Calculated properties

Calculations on Al3BN4 (space group P-6m2) with HSEsol yield a calculated bandgap of 3.47 eV.

With hybrid DFT (HSE06), we obtain for Sr2BiSbO4BrCl (space group Pm) (under 2 GPa pressure) a calculated bandgap of 4.49 eV.

Calculations on Fr3RbK2Bi2 (space group P3m1) with mBEEF (remark: doubtful: the gap is so narrow that the bands may be crossed or inverted) yield a calculated bandgap of 0.14 eV.

With OFR2, we obtain for LaTiCu2Ni2 (space group P-3m1) a calculated bandgap of 0.00 eV.

With TM, we obtain for PtNb2S6 (space group C2/m) (under 4.5 GPa pressure) a calculated bandgap of 0.00 eV.

With MVS, we obtain for TaNbN2 (space group Pm) (Pm order with 33% unlike pairs) a calculated bandgap of 0.00 eV.

With LAK, we obtain for CaIn2Bi (space group P4/mmm) a calculated bandgap of 0.00 eV.

When ZrO2 (phase not stated) is measured, the band gap is 5.8 eV (indirect). With TPSS, we obtain for anatase-type ZrO2 (space group I41/amd) a calculated bandgap of 4.07 eV.

With BLYP, we obtain for D022 TaPd3 (space group I4/mmm) (+1% biaxial strain in (110), no Poisson relaxation) a calculated bandgap of 0.00 eV.

Measurements on unstrained PtCoO2 (delafossite 3R, R-3m) find a band gap of 0 eV (metallic, no gap). With DFT (r2SCAN), we obtain for delafossite PtCoO2 (under uniaxial strain of -1.5% in the [0001] direction) a calculated bandgap of 0.00 eV.

With hybrid DFT (HSE06), we obtain for NaBaVF6 (space group P312) (+0.5% (0001) biaxial strain) a calculated bandgap of 3.73 eV.

Calculations on Nb6Cr5Ni (space group Immm) (with the lattice vectors of Nb6Mo5Ni) with DFT (LDA) yield a calculated bandgap of 0.00 eV.